Calculated properties

orthorhombic intermetallic CaCdMn2Bi4 (space group Pmm2) / MACE-MPA-0 (machine-learned potential) / average volume per atom 27.4 Å3/atom
LiVF3 (space group R-3), -1% biaxial strain in the (0001) plane / DFT (PBEsol) / average volume per atom 10.0 Å3/atom
defect stannite Ga2S4Zn / DFT (PBE) / average volume per atom 21.6 Å3/atom
monoclinic intermetallic PtCuAl2 (space group P2/m), (001) biaxial strain, ε = -1.5% / DFT (LDA) / average volume per atom 13.4 Å3/atom
orthorhombic tungsten molybdenum oxide (W2MoO9) (space group Cmmm), (001) biaxial strain, ε = -3% / PET-OMat-S (machine-learned potential) / average volume per atom 14.6 Å3/atom
tetragonal Al3As2P (space group I-4m2) / SCAN / average volume per atom 22.0 Å3/atom
rhombohedral scandium indium oxide (ScInO3) (space group R32), under an applied pressure of 6 GPa / DFT (PBEsol) / average volume per atom 11.8 Å3/atom
Gd2O3 (space group P-4m2) / rigid-ion Morse (force field) / average volume per atom 17.7 Å3/atom; vs expt.: Gd2O3 (Ia-3): volume 15.80 Å³/atom (293 K, diffraction)
Sr3TiMoO7 (space group I4mm), +1.6% uniaxial strain along [100] / PET-OMat-S (machine-learned potential) / average volume per atom 13.8 Å3/atom
tetragonal MoO6Te (space group P4/mmm), under an applied pressure of 7.5 GPa / PET-MAD-S 1.6 (machine-learned potential) / average volume per atom 13.1 Å3/atom
low quartz (O2Si), (0001) biaxial strain, ε = +1% / non-SCC DFTB (tight binding) / average volume per atom 12.5 Å3/atom; vs expt.: unstrained O2Si (P3221): volume 13.03 Å³/atom (diffraction)
tetragonal Bi2IS4Sc (space group P4/mmm) / PET-MAD-S 1.6 (machine-learned potential) / average volume per atom 33.3 Å3/atom